DFT results

PBE+D3(BJ) predicts that orthorhombic aluminum gallium nitride AlGa3N4 in Pmm2, orthorhombic has a calculated band gap of 1.42 eV. Experimentally, AlGa3N4 (alloy, P63mc) has a band gap of 3.95 eV (film, 106 nm, 300 K, spectroscopic ellipsometry).